Computed values

Calculations on GeSi3 [P-4m2] with GW (G0W0@PBE) yield a calculated lowest direct bandgap of 1.155 eV. Calculations on Na2Cd3Te4 [P-43m] (at 1.5 GPa) with HSE06@PBE yield a calculated lowest direct bandgap of 1.797 eV. With DFT (LDA), we obtain for K3CO3F [R-3c] (+1% biaxial strain in the (10-10) plane) a calculated lowest direct bandgap of 3.480 eV. With GW (G0W0@PBE), we obtain for Li2TaNbO6 [R3] (at 8 GPa) a calculated lowest direct bandgap of 5.284 eV. Calculations on BaHfO2S [P4/mmm] with HSE06@PBE yield a calculated lowest direct bandgap of 3.761 eV. Calculations on CaMg2PBi [P3m1] with GW (G0W0@PBE) yield a calculated lowest direct bandgap of 1.273 eV. With PBE+SOC, we obtain for SiGe [R-3m] (+2% biaxial strain in the (0001) plane, other dimensions held) (remark: doubtful: the gap is so narrow that the bands may be crossed or inverted) a calculated lowest direct bandgap of 0.087 eV. Calculations on GaAl2P3 [Cmc21] (Cmc21 order with 56% unlike pairs) with HSE06@PBE yield a calculated lowest direct bandgap of 2.487 eV. Calculations on cubic rubidium lead bromide [Pm-3m] with GW (G0W0@PBE) yield a calculated lowest direct bandgap of 2.562 eV. With GW (G0W0@PBE), we obtain for ScAlN2 [P4/mmm] a calculated lowest direct bandgap of 1.712 eV. With revPBE, we obtain for Zn2SSe [P-4m2] (+3% biaxial strain in the (001) plane) a calculated lowest direct bandgap of 1.426 eV. Measurements on unstrained MgGeO3 (Pbca) find an optical gap of 5.68 eV (polycrystal, 295 K, diffuse reflectance). Calculations on perovskite magnesium metagermanate (+3% uniaxial strain along [001], other dimensions held) with HSE06@PBE yield a calculated lowest direct bandgap of 4.299 eV. With PBE0, we obtain for HfZrTi2O8 [C222] a calculated lowest direct bandgap of 4.434 eV. With WC, we obtain for strontium aluminum niobate (Sr2AlNbO6) [P4/mmm] a calculated lowest direct bandgap of 1.117 eV. Calculations on lanthanum yttrium oxide (LaYO3) [P3m1] (+3% biaxial strain in the (0001) plane, other dimensions held) with GW (G0W0@PBE) yield a calculated lowest direct bandgap of 5.914 eV. Calculations on ZrPtS4 [P2/m] (+1% uniaxial strain along [001]) with GW (G0W0@PBE) yield a calculated lowest direct bandgap of 1.323 eV. In experiments on ZnO (F-43m), the band gap is 3.27 eV (zinc blende). With hybrid DFT (HSE06), we obtain for B3 zinc oxide a calculated lowest direct bandgap of 2.375 eV. As measured, Ag2O (Pn-3m) has a band gap of 1.2 eV. With hybrid DFT (HSE06), we obtain for cubic silver oxide a calculated lowest direct bandgap of 1.231 eV. Calculations on La3Ti2N3O4 [Immm] with DFT (PBE) yield a calculated lowest direct bandgap of 1.042 eV. Calculations on BiScSTe2 [R3m] with DFT (LDA) (remark: doubtful: the gap is so narrow that the bands may be crossed or inverted) yield a calculated lowest direct bandgap of 0.207 eV. In the lab, unstrained KF (rocksalt, Fm-3m) shows a band gap of 10.7 eV. With DFT (PBEsol), we obtain for potassium fluoride (KF) [Fm-3m] (+1.5% uniaxial strain along [111], other dimensions held) a calculated lowest direct bandgap of 6.046 eV. Calculations on beta-Pb3P2O8 [R-3m] (+2% biaxial strain in the (11-20) plane) with HSE06@PBE yield a calculated lowest direct bandgap of 4.702 eV. As measured, HgCd4Te5 (alloy, F-43m) has a band gap of 1.05 eV (300 K, optical transmission). With DFT (PBE), we obtain for HgCd4Te5 [I-4] a calculated lowest direct bandgap of 0.395 eV. In the lab, Ba2BiTaO6 (R-3) shows a band gap of 3.2 eV (film, 40 nm, optical absorption). With HSE06@PBE, we obtain for rhombohedral double perovskite Ba2BiTaO6 (+2.4% biaxial strain in the (10-10) plane) (remark: doubtful: the cells may differ in a second way, such as a distortion that only some of them made, so their differences needn't come from the stated change) a calculated lowest direct bandgap of 3.523 eV. Calculations on RbLiTa2O6 [Pmm2] (-1% uniaxial strain along [100]) with HSE06@PBE yield a calculated lowest direct bandgap of 4.212 eV. With hybrid DFT (HSE06), we obtain for PbCdS2 [P3m1] (at 1 GPa) a calculated lowest direct bandgap of 2.590 eV. When ScPb2NbO6 (alloy, Pm-3m) is measured, the band gap is 3.2 eV (optical absorption edge). With hybrid DFT (HSE06), we obtain for ScPb2NbO6 [P4/mmm] a calculated lowest direct bandgap of 2.424 eV. With GFN1-xTB (tight binding), we obtain for Y3Si6N11 [P4bm] (-1.5% biaxial strain in the (110) plane) a calculated lowest direct bandgap of 0.543 eV. Calculations on AuAlO2 [R-3m] with hybrid DFT (HSE06) yield a calculated lowest direct bandgap of 2.807 eV. Calculations on ZrSi5N8 [F-43m] with DFT (PBEsol) yield a calculated lowest direct bandgap of 3.448 eV. Experiment gives SrHfO3 (Pnma) a band gap of 6.1 eV (film, spectroscopic ellipsometry). With GW (G0W0@LDA), we obtain for cubic perovskite strontium hafnate a calculated lowest direct bandgap of 6.152 eV. With PBE0, we obtain for Mn2SnTiO6 [R3] a calculated lowest direct bandgap of 3.066 eV and a maximum atom-resolved spin moment of 4.487 Bohr magnetons.